Nd2WO6 (C2/c): theory against experiment

Density. Measurements give 7.55 g/cm³ (monoclinic, scheelite-related, single crystal, X-ray density, X-ray diffraction). Calculations give 7.49 g/cm³ with r²SCAN+U.

Formation energy. Experiment gives -2831 kJ/mol, or -3.26 eV/atom (formation enthalpy). Calculations give -3.225 eV/atom with r2SCAN and -3.221 eV/atom with r²SCAN+U.

Volume. In the lab it is 13.86 Å³/atom (diffraction). Calculations give 14 Å³/atom with r²SCAN+U and 14.01 Å³/atom with r2SCAN.